Q: What does WC give for Au2CdSnS3Te (Cm)?
A: The formation energy is -0.15 eV per atom.

Q: What does DFT-PBEsol give for Mg6Ga2N (Fm-3m)?
A: The formation energy is -0.28 eV per atom.

Task: estimate the DFT-HSE06 result for CdHgZnSe3 (Pmm2).
Answer: theoretical band gap 1.02 eV

Task: estimate the v2-sregTM result for AuInAg (R-3m).
Answer: density of states within about 0.2 eV of the Fermi level 0.349 states/eV per atom

Task: estimate the optB88-vdW result for Hf2TiS6 (C2/m) (remark: doubtful: it includes the strain energy of another functional's geometry).
Answer: formation energy -1.69 eV per atom

Task: estimate the PET-OMat-S (machine-learned potential) result for WV (Pm-3m).
Answer: formation energy -0.07 eV per atom

Q: What does DFT (LDA) give for TiPb2S3Se3 (P3m1) (fixed TiSn2S3Se3 cell)?
A: The density of states within about 0.2 eV of the Fermi level is 0.283 states/eV per atom.

Q: What does DFT-PBEsol give for Rb2TaCl3F (Immm)?
A: The elastic Debye temperature is 201.3 K.

Task: estimate the DSH result for ordered ZnS0.8Te0.2 (I-4).
Answer: theoretical band gap 3.44 eV

Q: What does PET-OMat-S (machine-learned potential) give for InTiAl2Sb4 (I-4)?
A: The elastic constant C44 is 19.28 GPa, the Poisson's ratio (Hill average) is 0.348, the longitudinal speed of sound in a polycrystal is 3.844 km/s, the transverse speed of sound in a polycrystal is 1.858 km/s and the elastic Debye temperature is 195.3 K.

Task: estimate the DFT-r2SCAN result for Au2TiF6 (P-31m).
Answer: formation energy -2.20 eV per atom

Q: What does DFT-PBEsol give for Sc2Mn2Ni3Ru (Fmmm)?
A: The volume is 13.6 Å³ per atom.

In experiments on unstrained GaAs (zincblende, F-43m), the band gap is 1.43 eV.
Q: What does ωB97X give for zinc-blende gallium arsenide (under biaxial strain of -1% in the (110) plane)?
A: The theoretical smallest direct gap is 5.575 eV.

Task: estimate the DFT-PBEsol result for KAlS2 (I-42d) (remark: doubtful).
Answer: hole mass (harmonic mean over directions) 1.014 m_e

Q: What does HSE06+D3 give for strontium iodide (R-3m)?
A: The theoretical band gap is 4.80 eV.

Q: What does DFT-HSE06 give for ordered YSc0.5Al0.5N2 (Pmmm)?
A: The theoretical smallest direct gap is 1.444 eV.

Q: What does SevenNet-0 (machine-learned potential) give for K3H2F (I4/mmm)?
A: The lowest optical phonon at the zone centre (negative if imaginary) is 69.70 cm⁻¹.

Task: estimate the DFT (LDA) result for Zr3O2S (P63/mmc) (remark: doubtful: it includes the strain energy of another functional's geometry).
Answer: formation energy -2.43 eV per atom

Task: estimate the PET-OMAD-S (machine-learned potential) result for AlIrF6 (R-3).
Answer: transverse speed of sound in a polycrystal 2.469 km/s and elastic Debye temperature 356.7 K

Task: estimate the PET-MAD-S 1.6 (machine-learned potential) result for CuHg2AlS4 (I-4).
Answer: bulk modulus 67 GPa

Task: estimate the BEEF-vdW result for Zr2InN (P63/mmc) (+1.5% uniaxial strain along [0001]).
Answer: volume 17.9 Å³ per atom

Q: What does r2SCAN+SOC give for Sr3PdAl3Ge2 (P-62m) (on the lattice of Ca3PdAl3Ge2)?
A: The theoretical band gap is 0.00 eV.

Q: What does DFT-r2SCAN give for Li4CuNBr2 (Immm)?
A: The mean electron effective mass is 0.40 electron masses.

Experimentally, unstrained Pt (fcc, Fm-3m) has a = 3.924 Å. Experimentally, unstrained Pt (native platinum, Fm-3m) has a density of 21.5 g/cm³.
Task: estimate the DFT-r2SCAN result for fcc platinum (+1% strain applied along the [111] axis).
Answer: lattice constant a 3.943 Å, density 21.14 g/cm³, mean distance to the nearest neighbour 2.775 Å, shortest distance from Pt to its first shell of neighbours 2.775 Å, longest distance from Pt to its first shell of neighbours 2.801 Å and mean transverse strain -0.383 %

Task: estimate the r2SCAN+rVV10 result for CoRh3O8 (R-3m) (remark: without LO-TO splitting).
Answer: highest zone-center phonon frequency 555 cm⁻¹

Task: estimate the HSE06+D3(BJ) result for Ba2IrNi (R3m) (remark: doubtful: the run may have ended in a false, metastable or unconverged electronic or spin state; without LO-TO splitting).
Answer: highest zone-center phonon frequency 162 cm⁻¹

Task: estimate the DFT-PBEsol result for MgMo2O4 (Fd-3m).
Answer: volume 10.9 Å³ per atom

Q: What does DFT-PBEsol give for Zn2NH (R-3m)?
A: The theoretical band gap is 0.00 eV.

Task: estimate the DFT-r2SCAN result for CdLa2 (Cmcm).
Answer: bulk modulus 37 GPa

Q: What does DFT-PBEsol give for MgLaAgAu (R3m)?
A: The resistivity at 300 K is 20.7 μΩ cm.

Q: What does rMS-RPBEl give for Ti2ZnSn (P4/mmm)?
A: The volume is 17.4 Å³ per atom.

Q: What does DFT-r2SCAN give for ordered Sc0.5Al0.25Ga0.25N (R3m)?
A: The hole mass (harmonic mean over directions) is 0.681 m_e.